At the RPBE+D3 level, tetragonal InGa2N2As [I-4m2] shows an electronic DOS in a window of about ±0.2 eV centered on the Fermi energy of 0.116 states/eV per atom.
At the SevenNet-0 (machine-learned potential) level, orthorhombic CoNi2Si6 [Immm] (ε_biax = -0.75% in the (001) plane) shows an elastic strain energy of 0.539 meV/atom and a mean biaxial stress (tension positive) of -0.951 GPa.
According to PET-OMAD-S (machine-learned potential), cubic MgIr2O4 [Fd-3m] (remark: without LO-TO splitting) has a maximum zone-center phonon frequency (no LO-TO splitting) of 608 cm-1.
At the GGA-PBEsol level, LaScO3 [P21/m] (on the lattice of LaYO3) (remark: doubtful) shows a direction-averaged hole mass m_h (harmonic mean) of 2.168 mₑ.
At the GFN1-xTB (tight binding) level, silver shows a shear modulus (VRH average) of 21.69 GPa, a Young's modulus E in the Hill approximation of 61.15 GPa, an elastic stiffness coefficient c11 of 131.3 GPa, an elastic stiffness coefficient c12 of 104.0 GPa, an elastic stiffness coefficient c44 of 29.62 GPa and a Hill-averaged Poisson ratio of 0.410. Experiment gives Ag (Fm-3m) a shear modulus of 29 GPa (fcc), a Young's modulus of 82.7 GPa (293 K, isotropic aggregate), a C11 of 124 GPa (single crystal, 300 K), a C12 of 93.7 GPa (single crystal, 298 K), a C44 of 46.12 GPa (300 K, adiabatic) and a Poisson's ratio of 0.37 (fcc, annealed).
At the GGA-PBEsol level, a two-dimensional crystal of lithium bromide (in-plane ε_xx = ε_yy = +1.6%) shows an E_vac − E_VBM of 7.24 eV.
At the optB88-vdW level, YSc2InN4 [R-3m] shows an average electron effective mass of 0.40 mₑ.
At the PET-OMat-S (machine-learned potential) level, trigonal SnC5Si2 [P3m1] shows an elastic stiffness coefficient c44 of 82.78 GPa.
According to GW (G0W0@PBE), zinc-blende aluminum nitride (at 3 GPa) has a calculated bandgap energy of 4.64 eV. Measurements on AlN (zincblende, F-43m) at ambient pressure find a band gap of 5.34 eV.
At the r²SCAN+D3(BJ) level, trigonal In2Ga2Se3Te [P3m1] shows a calculated E_g (direct) of 0.533 eV.
According to GLLB-SC, willemite-II silicon nitride [I-43d] has a calculated bandgap energy of 6.82 eV. In experiments on Si3N4 (amorphous), the band gap is 5.0 eV (stoichiometric).
According to GGA-PBEsol, tetragonal TlGaSeTe [P4/mbm] has a density ρ of 7.267 g/cc, an average nearest-neighbor distance ⟨d_NN⟩ of 2.679 Å, a cell parameter a of 8.163 Å and a lattice constant c of 6.593 Å.
According to GGA-PBEsol, tetragonal BaMn2Sb2 [I4/mmm] (remark: not the ground state) has an electronic DOS in a window of about ±0.2 eV centered on the Fermi energy of 0.878 states/eV per atom, a spin polarization around the Fermi energy of -41.44 % and a largest on-site spin moment of 3.381 Bohr magnetons. In experiments on BaMn2Sb2 (I4/mmm), the ordered moment is 3.83 μB (for Mn, at 6 K, by neutron diffraction, on a single crystal).
At the r²SCAN level, monoclinic KNa3Ni4F12 [Pm] shows a magnetization M of 0.00 μB per atom.
According to GGA-PBE, monoclinic MgZnO2 [Cm] (uniaxial strain ε = +1.2% along [010]) has a direction-averaged hole mass m_h (harmonic mean) of 0.826 mₑ.
At the r²SCAN level, PbSiCSe [R3m] (at 2 GPa) shows a cell parameter a of 3.621 Å, a lattice constant c of 23.97 Å, a density ρ of 5.973 g/cc, an average nearest-neighbor distance ⟨d_NN⟩ of 2.056 Å and a Se-site bond length averaged over the 3 nearest neighbours of 2.442 Å.